WMo3S8, sheet, +4.5% uniaxial strain along a shortest lattice vector, other dimensions held / GLLB-SC / calculated E_g (direct): 1.842 eV
tritin tetranitride (P31c) / BLYP / calculated E_g (direct): 0.184 eV; vs experiment: Sn3N4 (Fd-3m): band gap = 1.6 eV (powder, soft X-ray absorption and emission spectroscopy)